PET-OMAD-S (machine-learned potential) gives tetragonal Zr2VSi2 (No. 127) a cell volume per atom of 16.5 Å3/atom. LDA predicts that Sc2In2Al3As7 (Cm) has a calculated Eg of 0.00 eV. r2SCAN predicts that rhombohedral Pb2SiGe2 (No. 160) has a cell volume per atom of 28.4 Å3/atom. PBEsol predicts that LuNi5 (P6/mmm) has a cell volume per atom of 12.8 Å3/atom. When it is measured, the volume is 13.39 Å³/atom (diffraction). r2SCAN gives orthorhombic BaMn2NP (No. 63) (under 10 GPa) (remark: not the ground state) a near-Fermi-level density of states (DOS, window half-width ≈ 0.2 eV) of 0.580 states/eV per atom, a spin polarisation of the electronic states near the Fermi level of 28.62 % and a maximum local spin moment of 2.942 Bohr magnetons. PBEsol predicts that LaFe2Ge (P63/mmc) has an isotropic aggregate VS of 2.450 km/s and a ΘD (elastic) of 309.2 K. r2SCAN gives monoclinic Na5NpO6 (No. 12) (remark: without LO-TO splitting) a highest optical phonon frequency at Γ of 685 cm^-1. TASK gives orthorhombic Al5P2AsSb2 (No. 44) a hole effective mass (harmonic mean over directions) of 0.299 m_e. GW (G0W0 from r²SCAN) gives Rb4HfTe4 (I-42m) a calculated Eg of 3.83 eV. PBEsol gives Sr3BiO6 (R-3) (+1% uniaxial strain along [0001]) (remark: doubtful: the average over energy may be far from the value at the Fermi level itself, and can even change the other way) a near-Fermi-level density of states (DOS, window half-width ≈ 0.2 eV) of 1.114 states/eV per atom. PBEsol+U predicts that tetragonal GdCo2Ge2 (No. 139) (+1.5% shear deformation between [001] and [100]) has a near-Fermi-level density of states (DOS, window half-width ≈ 0.4 eV) of 0.703 states/eV per atom and a maximum local spin moment of 6.936 Bohr magnetons. PET-OMAD-S (machine-learned potential) gives trigonal Pd2In3 (No. 164) ((10-10) biaxial strain, ε = -1%) a cell volume per atom of 19.4 Å3/atom.